crystal; symmetry; system; method; remark; result; experiment
(11-20)-oriented hexagonal molybdenum phosphide surface; -; 9.7 Å film; r2SCAN; -; density of states within about 0.2 eV of the Fermi level 0.822 states/eV per atom; -
(010)-oriented FeAsCl surface; Pmn21; 22.9 Å film; PBEsol; doubtful; ionization potential 4.87 eV; -
Sn3SiC4; P-43m; -; PBE; -; bulk modulus 143 GPa; -
ordered Ge1.5Si1.5N4; Imm2; neutral N-site vacancy (VN) (site 2 of 4), 28-atom cell, from the pure elements; PET-OMat-S (machine-learned potential); -; formation energy 1.98 eV; -
rock-salt sodium bromide; Fm-3m; substitutional S on the Br site (SBr), 1 in 16; PET-OMat-S (machine-learned potential); -; substitution energy 2.61 eV; -
LiGaTe2; -; (11-20) film, about 11 Å thick (on the ordered crystal's own axes), with Se for the outermost Te; r2SCAN; -; ionization potential 5.42 eV; -
Ga (gallium); Cmce; (010) facet, 11.6 Å film; r2SCAN+D3(BJ); -; work function 4.56 eV; Ga (orthorhombic, Cmce): work function 4.2 eV
Ge2ScBiSeTe4; Cm; -; PBEsol; doubtful; electron effective mass 0.25 m_e; -
(110)-oriented GaAgAuCo surface; P4mm; 6.1 Å film; PBEsol; -; "mean distance to the nearest neighbour 2.505 Å; distance between the film's outermost nuclei 4.519 Å; shortest distance between two atoms 2.301 Å"; -
Fe3Co3LiSi2Ge2; R3m; -; rSCAN; -; "density of states within about 0.4 eV of the Fermi level 0.602 states/eV per atom; spin polarisation near the Fermi level -38.61 %; largest spin moment on one atom 2.399 μB"; -
FeSe (iron selenide); P4/nmm; isolated sheet, 2 layers; PBE; doubtful; work function 4.33 eV; FeSe (P4/nmm): work function 5.05 eV (on the (001) face, by laser photoemission, on a cleaved crystal)
CeS (cerium monosulfide); -; (110)-oriented film, about 10 Å thick, with Mn for the outermost Ce; PBE; doubtful; work function 4.43 eV; -
GeSi13; R3m; neutral antisite Ge on the Si sublattice (GeSi) (site 7 of 13), 42-atom cell, Si-rich; WC; doubtful: it includes the strain energy of another functional's geometry; formation energy -0.03 eV; -
TaC (tantalum carbide); -; (11-20)-oriented film, about 8 Å thick, with Nb for the outermost Ta; PBE; -; "mean distance to the nearest neighbour 2.155 Å; height between the outermost atoms 5.896 Å; distance from a replaced site to the nearest atom of the rest of the film 2.043 Å"; -
Al3Ga4As7; Cm; neutral Ga-site vacancy (VGa) (site 4 of 4), 42-atom cell; PBEsol; doubtful; net spin moment of the cell 1 μB; -
orthorhombic copper monotelluride; -; substitutional Bi on the Te site (BiTe), 6.25% Bi; r2SCAN+D3(BJ); -; density of states within about 0.4 eV of the Fermi level 0.346 states/eV per atom; -